First-principles data

| Formula | Functional | Mean atomic volume [Å^3/atom] | measured |
|---|---|---|---|
| chalcopyrite copper aluminum sulfide | DFT (LDA) | 17.6 | volume 18.57 Å³/atom (diffraction) |